Computed values

| formula | symmetry | case | method | remark | result | expt. |
|---|---|---|---|---|---|---|
| löllingite (FeAs<sub>2</sub>) | - | P = 8 GPa | HSE06 | doubtful: the k-points may have missed a band edge, or a crossing of bands | theoretical band gap 1.28 eV | FeAs2 (marcasite, Pnnm) at ambient pressure: band gap 0.2 eV (single crystal, electrical resistivity) |
| BaSr<sub>2</sub>PbSb<sub>2</sub>O | #107 | - | PBEsol | - | highest zone-centre vibration of the computed cell 264.0 cm⁻¹ | - |
| AlBAs<sub>2</sub> | #115 | +1.5% (001) biaxial strain | HSE06 | - | lowest optical phonon at the zone centre (negative if imaginary) 84.64 cm⁻¹ | - |
| Hg<sub>5</sub>S<sub>2</sub>Se<sub>3</sub> | #44 | - | PET-MAD-S 1.6 (machine-learned potential) | - | energy of formation -0.24 eV per atom | - |
| Ba3InO | Pm-3m | - | r2SCAN | without LO-TO splitting | top optical phonon 154 cm⁻¹ | - |
| Ruddlesden–Popper Sr<sub>3</sub>Ti<sub>2</sub>O<sub>7</sub> | #139 | +2.25% [100]/[001] shear strain | r2SCAN | - | energy relative to the unstrained cell 1.693 meV/atom; shear stress 1.866 GPa | - |
| Al<sub>2</sub>PSb | #156 | - | PBEsol | - | lowest optical phonon at the zone centre (negative if imaginary) 62.40 cm⁻¹; mean lattice thermal conductivity at 300 K 27.18 W/(m K); lattice thermal conductivity across the c axis at 300 K 30.78 W/(m K); lattice thermal conductivity along the c axis at 300 K 19.98 W/(m K); mean lattice thermal conductivity at 300 K with a single isotope of each element 27.61 W/(m K) | - |
| TiRhP | #189 | - | PBEsol | - | bulk modulus 225 GPa | - |
| La<sub>6</sub>IrO<sub>12</sub> | #148 | under uniaxial strain of +2.4% in the [0001] direction, other dimensions fixed | AM05 | - | largest spin moment on one atom 1.526 μB | - |
| Cd<sub>2</sub>Si<sub>2</sub>P<sub>3</sub>Sb | #5 | - | r²SCAN+D3(BJ)-ATM | doubtful | mean electronic relative permittivity 10.95; long-wavelength refractive index (mean over directions) 3.310 | - |
| Ti<sub>2</sub>AlN | #160 | - | PBEsol | - | resistivity at 300 K 18.0 μΩ cm | Ti2AlN (P63/mmc): resistivity 34.3 μΩ cm (300 K, residual resistivity ratio 2.8) |
| EuCuCoP2 | I-4m2 | - | PBEsol | - | bulk modulus 124 GPa | - |